Task: estimate the BEEF-vdW result for CsCl-type CoHf.
Answer: average volume per atom 16 A^3/atom
As measured, it has a volume of 15.84 Å³/atom (diffraction).

Task: estimate the revPBE result for orthorhombic C3Fe7 (space group Pnma, #62).
Answer: average volume per atom 9 A^3/atom
Experimentally, C3Fe7 (Pnma) has a volume of 9.31 Å³/atom (diffraction).

Q: What does r2SCANh give for alpha-selenious anhydride?
A: The average volume per atom is 15 A^3/atom.
Measurements on SeO2 (P42/mbc) find a volume of 14.58 Å³/atom (139 K, diffraction).

Q: What does rVV10 give for rhombohedral silver tantalate (space group R3c, #161)?
A: The average volume per atom is 13 A^3/atom.
Experiment gives it a volume of 12.10 Å³/atom (diffraction).

Task: estimate the vdW-DF3-opt2 result for CuSCN (cuprous thiocyanate) (space group Pbca, #61).
Answer: average volume per atom 16 A^3/atom
Experimentally, it has a volume of 16.53 Å³/atom (diffraction).

Q: What does HSE06+D3 give for pyrophanite (manganese metatitanate) (remark: D3 may have made this false)?
A: The average volume per atom is 11 A^3/atom.
Measurements on MnTiO3 (R-3) find a volume of 10.89 Å³/atom (diffraction).

Q: What does r2SCANh give for Br5Pb2Rb (space group I4/mcm, #140)?
A: The average volume per atom is 33 A^3/atom.
As measured, Br5Pb2Rb (I4/mcm) has a volume of 32.05 Å³/atom (diffraction).

Task: estimate the B3LYP result for ReSi (space group P213).
Answer: average volume per atom 14 A^3/atom
Measurements on it find a volume of 13.61 Å³/atom (diffraction).

Q: What does r2SCAN-L give for Ga3Nb5 (space group I4/mcm, #140)?
A: The average volume per atom is 17 A^3/atom.
Measurements on it find a volume of 16.78 Å³/atom (diffraction).

Task: estimate the PET-OMATPES (a learned potential that was trained on r2SCAN), at its own relaxed structure and not DFT's result for Na2Te (space group Fm-3m).
Answer: average volume per atom 32 A^3/atom
When it is measured, the volume is 32.42 Å³/atom (diffraction).

Q: What does LDA give for M-type hexaferrite SrM?
A: The average volume per atom is 9 A^3/atom.
Measurements on SrFe12O19 (P63/mmc) find a volume of 10.81 Å³/atom (293 K, diffraction).

Task: estimate the r²SCAN result for YBCO (Ba2YCu3O7).
Answer: average volume per atom 13 A^3/atom
In the lab, Ba2YCu3O7 (Pmmm) shows a volume of 13.24 Å³/atom (diffraction).

Q: What does BEEF-vdW give for Na2ZnGe2S6 (space group Cc)?
A: The average volume per atom is 24 A^3/atom.
In experiments on Na2ZnGe2S6 (Cc), the volume is 22.68 Å³/atom (293 K, diffraction).

Q: What does r²SCAN give for wulfenite (lead molybdenum oxide) (space group I4_1/a, #88)?
A: The average volume per atom is 15 A^3/atom.
As measured, it has a volume of 14.90 Å³/atom (diffraction).

Task: estimate the RPBE result for MgCu2-type NdPt2.
Answer: average volume per atom 20 A^3/atom
As measured, it has a volume of 18.98 Å³/atom (diffraction).

Q: What does revTPSS give for rock salt strontium monoselenide?
A: The average volume per atom is 31 A^3/atom.
In experiments on it, the volume is 30.23 Å³/atom (diffraction).

Task: estimate the revTPSS result for hexagonal zinc monosulfide.
Answer: average volume per atom 20 A^3/atom
In experiments on it, the volume is 19.81 Å³/atom (diffraction).

Task: estimate the LDA result for Na6Si3OS8 (space group P21/c).
Answer: average volume per atom 20 A^3/atom

Task: estimate the OFR2 result for monoclinic germanium monophosphide (space group C2/m, #12).
Answer: average volume per atom 21 A^3/atom
Experimentally, it has a volume of 20.75 Å³/atom (90 K, diffraction).

Q: What does BLYP give for zincospiroffite (O8Te3Zn2) (remark: it relaxed far from the starting structure)?
A: The average volume per atom is 18 A^3/atom.
When it is measured, the volume is 14.82 Å³/atom (diffraction).

Task: estimate the GGA-PBE result for L12-ordered IrMn3.
Answer: average volume per atom 13 A^3/atom

Task: estimate the revTPSS result for Cs2ZnGe3Se8 (space group P212121).
Answer: average volume per atom 33 A^3/atom
When Cs2ZnGe3Se8 (P212121) is measured, the volume is 30.14 Å³/atom (293 K, diffraction).

Task: estimate the GGA-PBEsol result for cubic trihafnium tetranitride (space group I-43d, #220).
Answer: average volume per atom 11 A^3/atom
Measurements on it find a volume of 10.75 Å³/atom (diffraction).

Task: estimate the PBE0 result for α-thorium dicarbide.
Answer: average volume per atom 15 A^3/atom
In experiments on ThC2 (C2/c), the volume is 14.69 Å³/atom (diffraction).

Task: estimate the r2SCAN0 result for GeP4Rb4Se12 (space group Pca2_1, #29).
Answer: average volume per atom 32 A^3/atom
Measurements on it find a volume of 30.18 Å³/atom (293 K, diffraction).

Q: What does rev-vdW-DF2 give for TbScO3 (space group Pnma)?
A: The average volume per atom is 12 A^3/atom.
Measurements on it find a volume of 12.39 Å³/atom (diffraction).

Task: estimate the HSE06 result for S4TaTl3 (space group I-43m, #217).
Answer: average volume per atom 30 A^3/atom
In experiments on it, the volume is 28.20 Å³/atom (diffraction).

Task: estimate the HSE06 result for NdPO4 (space group P21/c).
Answer: average volume per atom 12 A^3/atom
Experimentally, NdPO4 (P21/c) has a volume of 12.14 Å³/atom (diffraction).

Task: estimate the BEEF-vdW result for pyrochlore LHO.
Answer: average volume per atom 15 A^3/atom

Q: What does LDA give for KCu4AsS4 (space group P21)?
A: The average volume per atom is 18 A^3/atom.
Experimentally, it has a volume of 19.65 Å³/atom (293 K, diffraction).

Task: estimate the revTPSS result for B3Cr5 (space group I4/mcm, #140).
Answer: average volume per atom 9 A^3/atom
In the lab, it shows a volume of 9.91 Å³/atom (diffraction).

Q: What does B3LYP give for rock salt rubidium iodide (space group Fm-3m, #225)?
A: The average volume per atom is 54 A^3/atom.
As measured, it has a volume of 49.21 Å³/atom (diffraction).